Simulation summary

Task: estimate the DFT-PBEsol result for Ti10Zn8InGa (I4/mmm).
Answer: volume per atom 15.2 Å^3/atom

Q: What does MACE-MPA-0 (machine-learned potential) give for MnFe3N4 (Amm2)?
A: The volume per atom is 9.7 Å^3/atom.

Task: estimate the DFT (r2SCAN) result for Ag7Pb3 (C2/m).
Answer: volume per atom 20.8 Å^3/atom

Q: What does DFT (r2SCAN) give for Pb2SnCdTe4 (R-3m)?
A: The volume per atom is 32.4 Å^3/atom.

Task: estimate the optB88-vdW result for Cs2Ag2ZrSe4 (C222).
Answer: volume per atom 32.1 Å^3/atom

Task: estimate the SevenNet-l3i5 (machine-learned potential) result for GdCuO2 (P63/mmc).
Answer: volume per atom 16.4 Å^3/atom

Task: estimate the rVV10 result for C14H12Cl6Si2 (P-1) (+0.5% biaxial strain in the (001) plane).
Answer: volume per atom 13.1 Å^3/atom
Experimentally, unstrained C14H12Cl6Si2 (P-1) has a volume of 13.78 Å³/atom (293 K, diffraction).

Task: estimate the DFT-PBEsol result for FeCo2Ni2 (R3m).
Answer: volume per atom 10.5 Å^3/atom